First-principles data

Nb$_{3}$SnO$_{6}$ (space group #193) by r²SCAN → volume 14.1 A^3/atom
MgBi$_{2}$S$_{4}$ (space group #12) by r²SCAN → volume 24.4 A^3/atom
Pd$_{3}$YS$_{4}$ (space group #223) by r²SCAN → volume 18.6 A^3/atom
Sr2HfO4 (space group P42/ncm) by r²SCAN → volume 15.2 A^3/atom
Bi$_{2}$CuSe$_{4}$O$_{12}$ (space group #14) by r²SCAN → volume 15.3 A^3/atom
tetragonal VPbO$_{3}$ by r2SCAN+U → volume 13.7 A^3/atom; vs measured: volume = 13.53 Å³/atom (300 K, diffraction)
Lu$_{3}$Se$_{4}$O$_{12}$F (space group #173) by r²SCAN → volume 15.0 A^3/atom; vs measured: volume = 14.94 Å³/atom (273 K, diffraction)
PrTlTe$_{2}$ (space group #166) by r2SCAN+rVV10 → volume 36.4 A^3/atom